Calculated properties

Mg2CdTeO6 (space group R3) / PBEsol+D3 / cell volume per atom 11 Å³ per atom
VW2C2 (space group Immm, no. 71) / DFT (PBEsol) / bulk modulus K 306 GPa
Al2GaSb3 (space group R3, no. 146) / HSE06 hybrid DFT / unit-cell edge length a 7.523 angstrom / c-axis length 21.46 angstrom / mass density 4.633 g/cm^3 / average nearest-neighbor distance ⟨d_NN⟩ 2.663 angstrom / average nearest-neighbor distance around Sb (CN = 4) 2.667 angstrom
In4AlAsSb4 (space group R3m, no. 160) / optB88-vdW / calculated VBM–CBM gap 0.0 eV
Ga5P2Sb3 (space group R3m, no. 160) / rev-vdW-DF2 / calculated VBM–CBM gap 0.0 eV; vs lab value: GaP0.40Sb0.60 (alloy, zinc blende, F-43m): band gap = 1.04 eV (film, 300 K, spectroscopic ellipsometry)
La2PdCuGe2 (space group P-6m2, no. 187), at 6 gigapascals / DFT (PBEsol) / cell volume per atom 21 Å³ per atom
Hg4ZnS4Te (space group Imm2, no. 44) / HSE06 hybrid DFT / calculated VBM–CBM gap 0.2 eV
Mg2SeTe (space group R3m, no. 160) / DFT (PBEsol) / static k value 8
CdHgZn2S4 (space group P-42m, no. 111) / Stillinger-Weber (force field) / lowest zone-centre optic mode frequency (negative when imaginary) 95.16 cm^-1
SrGeF6 (strontium hexafluorogermanate) (space group Fm-3m, no. 225) / r2SCAN meta-GGA / static k value 4
YWB4 (space group P6/mmm, no. 191) / optB88-vdW (remark: doubtful: it includes the strain energy of another functional's geometry) / heat of formation -0.5 eV atom⁻¹
In2Al3P3As2 (space group R3m, no. 160) / DFT (PBEsol) (remark: without LO-TO splitting) / highest-frequency Γ mode without LO–TO splitting 439 cm^-1
RbIO3 (rubidium iodate) (space group Pmn21, no. 31) / PBE0-1/3+SOC / calculated minimum direct band gap 5.458 eV; vs lab value: RbIO3 (R3m): optical gap = 4.0 eV (at an unstated temperature)
CdZn3Te4 (space group Pmm2, no. 25) / MACE-MPA-0 (machine-learned potential) / heat of formation -0.5 eV atom⁻¹
InGaScAsS3 (space group Cm, no. 8) / r2SCAN+D3(BJ)-ATM / cell volume per atom 26 Å³ per atom
Fe4Al3 (space group I4/mmm, no. 139), ε_[001] = +4.5%, uniaxial / r2SCAN meta-GGA / cell volume per atom 13 Å³ per atom
TiRhGe (space group P63/mmc, no. 194) / PET-OMAD-S (machine-learned potential) / Voigt–Reuss–Hill shear modulus 43.92 GPa / E_Hill 121.7 GPa / single-crystal elastic constant C11 303.3 GPa / single-crystal elastic constant C12 162.2 GPa / single-crystal elastic constant C13 110.8 GPa / single-crystal elastic constant C33 240.5 GPa
Ag2CuPS4 (space group I-4, no. 82) / PET-OMAD-S (machine-learned potential) / cell volume per atom 19 Å³ per atom
Be2SSe (space group I-42d), at 10 GPa / DFT (PBEsol) (remark: without LO-TO splitting) / highest-frequency Γ mode without LO–TO splitting 701 cm^-1
Na3AgI3Br (space group Pm-3m, no. 221) / OFR2 / calculated VBM–CBM gap 1.0 eV
MgPtCuGa (space group F-43m, no. 216) / HSE12s / density of electronic states g(E) within roughly 0.2 eV on either side of the Fermi level 0.246 states/eV per atom / avg. Fermi velocity v_F 12.93 10⁵ m/s
Sr2ScSbO6 (space group I4/m, no. 87), (110) biaxial strain, ε = +0.8% / HSE06 hybrid DFT / calculated minimum direct band gap 5.546 eV
AgCr4NiTe8 (space group F-43m, no. 216) / DFT-LDA / total magnetic moment per atom 0.7 Bohr magnetons per atom
CsRbLi2Te2 (space group P4mm, no. 99) / r2SCAN meta-GGA / static k value 8
RhNi7 (space group Fm-3m, no. 225) / HSE06 hybrid DFT (remark: without LO-TO splitting) / highest-frequency Γ mode without LO–TO splitting 288 cm^-1
Hg3S2Te (space group P3m1) / PET-OMat-S+D3(BJ) (machine-learned potential) / heat of formation -0.1 eV atom⁻¹
GaAlPSb (space group Pmc21, no. 26) / r2SCAN meta-GGA / cell volume per atom 24 Å³ per atom
CoAgNi4Ga2 (space group I4/mmm, no. 139) / SevenNet-0 (machine-learned potential) / elastic Debye temperature θ_D 354.2 K
AgInSnTe2Se2 (space group P1, no. 1) / MACE-MPA-0+D3(BJ) (machine-learned potential) / heat of formation -0.3 eV atom⁻¹
Pt2CdZn (space group Pmmm, no. 47) / DFT-LDA / lowest zone-centre optic mode frequency (negative when imaginary) 84.34 cm^-1
SrCu2SiAs (space group I4mm) / DFT (PBEsol) (remark: without LO-TO splitting) / highest-frequency Γ mode without LO–TO splitting 329 cm^-1
AgZrSe2 (space group P-3m1, no. 164) / HISS / single-crystal elastic constant C13 55.62 GPa / single-crystal elastic constant C33 110.9 GPa / single-crystal elastic constant C44 15.63 GPa / polycrystalline Poisson's ratio ν (Hill average) 0.353 / v_L (polycrystal) 4.000 km s⁻¹ / polycrystalline transverse sound velocity 1.906 km s⁻¹